Simulation summary

Q: What does r2SCAN give for hexagonal MnNiSb (P63mc, No. 186)?
A: The maximum local magnetic moment is 3.96 μB, the spontaneous magnetization is 0.94 T, the magnitude of the spin polarization at the Fermi level is 52 % and the min(E_non-FM) − EFM is 100 meV per magnetic atom.
As measured, MnNiSb (C1_b half-Heusler, F-43m) has a saturation magnetisation of 0.842 T. As measured, MnNiSb (F-43m) has an ordered moment of 3.85 μB (for Mn, XMCD sum rules).

Q: What does r2SCAN+U give for triclinic AgNiF6 (P-1, No. 2)?
A: The maximum local magnetic moment is 0.88 μB and the spontaneous magnetization is 0.00 T.

Q: What does r2SCAN give for cubic MnAs2 (Pa-3, No. 205)?
A: The maximum local magnetic moment is 3.34 μB, the spontaneous magnetization is 0.63 T and the magnitude of the spin polarization at the Fermi level is 72 %.

Q: What does r2SCAN give for molysite (FeCl3) (R-3)?
A: The maximum local magnetic moment is 3.97 μB, the spontaneous magnetization is 0.00 T and the min(E_non-FM) − EFM is -6 meV per magnetic atom.
In the lab, it shows an ordered moment of 4.3 μB (for Fe, 4.2 K, neutron diffraction).